When BeZnS₂ [No. 115] is calculated with DFT-HSE06, the calculated VBM–CBM gap is 4.1 eV. We ran vdW-DF2 on RbGeSbI₆ [No. 149] (remark: doubtful: it relaxed to a cell whose proportions differ from the given one's by over 8%) and found that its formation energy from the elements is -1.1 eV atom⁻¹. We ran DFT-r2SCAN on Ga₂SiS [No. 122] (ε_[100] = -1%, uniaxial) and found that its lowest zone-centre optic mode frequency (negative when imaginary) is 84.38 cm⁻¹, its average high-frequency dielectric constant is 10.21 and its long-wavelength index of refraction (isotropic average) is 3.195. We ran DFT-PBEsol on Ag₂SnPbBr₆ [No. 8] and found that its orientationally averaged effective hole mass (harmonic average) is 0.823 mₑ, its arithmetic mean of the Voigt and Reuss shear moduli is 3.49 GPa, its E_VRH is 9.76 GPa, its max. Γ phonon freq. (computed cell) is 158.5 cm⁻¹, its Voigt-Reuss-Hill Poisson ratio ν_VRH is 0.398 and its isotropic aggregate V_P is 2.058 km/s. When NiPtAg₂O₄ [No. 10] (ε_[010] = +3%, uniaxial) is calculated with PET-OMat-S (machine-learned potential), the elastic strain energy is 5.745 meV atom⁻¹ and the uniaxial stress (tension positive) is 4.414 GPa. When MgTiIrGa [No. 216] is calculated with DFT-PBEsol, the formation energy from the elements is -0.6 eV atom⁻¹. We ran MACE-MPA-0 (machine-learned potential) on Zr₃Mn₃Co₃Si₂Ge [No. 44] and found that its average volume per atom is 14 Å^3/atom. When hexagonal FeGe [P6/mmm] is calculated with DFT-HSE06, the average volume per atom is 16 Å^3/atom. Experiment gives FeGe (P213) a volume of 12.89 Å³/atom (diffraction). We ran DFT-r2SCAN on Sn₂GeSi [No. 5] and found that its shortest Si–neighbor distance in the first coordination shell is 2.376 angstrom and its maximum distance from Si to its first-shell neighbors is 2.616 angstrom. We ran evGW0@r²SCAN on zinc pyroarsenate (Zn₂As₂O₇) [No. 12] (at the lattice parameters of Mn₂As₂O₇) and found that its calculated VBM–CBM gap is 4.8 eV. We ran RPA@r²SCAN on Ni₂CuGa [No. 119] and found that its formation energy from the elements is -0.2 eV atom⁻¹. We ran DFT-HSE06 on ZrPtZn2 [F-43m] (remark: doubtful: it includes the strain energy of another functional's geometry) and found that its formation energy from the elements is -0.7 eV atom⁻¹. We ran MACE-MPA-0 (machine-learned potential) on In₃GaO₆ [No. 146] and found that its lowest zone-centre optic mode frequency (negative when imaginary) is 121.0 cm⁻¹. We ran GFN1-xTB (tight binding) on Ir₇Cu [No. 225] (remark: without LO-TO splitting) and found that its maximum zone-center phonon frequency (no LO-TO splitting) is 156 cm⁻¹. When CsRbCd₂As₂ [No. 164] is calculated with TASK, the effective mass of electrons is 0.06 mₑ. When Ge₂STe [No. 160] (at p = 4 GPa) is calculated with rVV10, the lowest zone-centre optic mode frequency (negative when imaginary) is 61.69 cm⁻¹.